DFT results

compound; space group; system; method; remark; volume [Å³/atom]; experimental value
cubic W-Mn compound W3Mn; Fm-3m; -; OFR2; -; 15; -
Ruddlesden-Popper barium orthostannate; I4/mmm; -; DFT (PBEsol); -; 16; volume 16.17 Å³/atom (diffraction)
α-nitrogen (N); -; at p = 2 GPa; rVV10; doubtful: two programs disagree under rVV10; 16; -
monoclinic SrCF; C2/m; -; r2SCAN meta-GGA; -; 18; -